First-principles data

ZrGeO₃ (R3̄) by r2SCAN+U+rVV10 → volume 16 Å³/atom
ordered BeTe₀.₇₅Se₀.₂₅ (P4̄m2) by r2SCAN+rVV10 → volume 21 Å³/atom
matlockite-type BaBrF by r2SCAN meta-GGA → volume 26 Å³/atom; vs observed: volume 25.20 Å³/atom (diffraction)
Hf₄Co₂Cd₅ (P2/m) by r2SCAN meta-GGA → volume 19 Å³/atom